Simulation summary

We ran DFT-r2SCAN on Sc2IrCo [Fm-3m] and found that its DOS near EF (about ±0.4 eV) is 0.344 states/eV per atom, its degree of spin polarisation around EF is 1.74 % and its maximum spin magnetic moment on a single atom is 1.226 μB. When In₂La [No. 65] is calculated with GAM (remark: doubtful: it relaxed to a cell whose proportions differ from the given one's by over 8%), the DOS near EF (about ±0.4 eV) is 0.873 states/eV per atom. When InGaFe [No. 47] (spins ferromagnetic) is calculated with DFT-r2SCAN, the DOS near EF (about ±0.4 eV) is 0.467 states/eV per atom, the degree of spin polarisation around EF is -7.69 % and the maximum spin magnetic moment on a single atom is 2.098 μB. We ran BEEF-vdW on Pd8Ga6SnGe [R3] (+1% biaxial strain in the (0001) plane, other dimensions held) and found that its DOS near EF (about ±0.4 eV) is 0.245 states/eV per atom, its elastic strain energy is 2.324 meV atom⁻¹ and its average in-plane normal stress (+ tensile, − compressive) is 2.271 GPa. In the lab, unstrained NpGa3 (Pm-3m) shows an ordered moment of 1.56 μB (polycrystal, for Np, 237Np Mössbauer hyperfine field). When NpGa3 [P4/mmm] (+0.75% uniaxial strain along [110]) is calculated with HSEsol (remark: not the ground state), the DOS near EF (about ±0.4 eV) is 0.340 states/eV per atom and the maximum spin magnetic moment on a single atom is 3.509 μB. We ran DFT-r2SCAN on GaAlPt₂NiTi [No. 38] and found that its DOS near EF (about ±0.4 eV) is 0.653 states/eV per atom and its energy measured from that of the Pmm2 ordering with an unlike-pair fraction of 0% is 3.970 meV atom⁻¹. We ran DFT-PBEsol on Ta5VPt2 [P-4m2] (spins ferromagnetic) and found that its DOS near EF (about ±0.4 eV) is 1.028 states/eV per atom, its degree of spin polarisation around EF is 4.56 % and its maximum spin magnetic moment on a single atom is 0.434 μB. We ran DFT-HSE06 on Au₂Ag₃Pd₅Mg₂ [No. 8] (at 5 GPa) and found that its DOS near EF (about ±0.4 eV) is 0.245 states/eV per atom.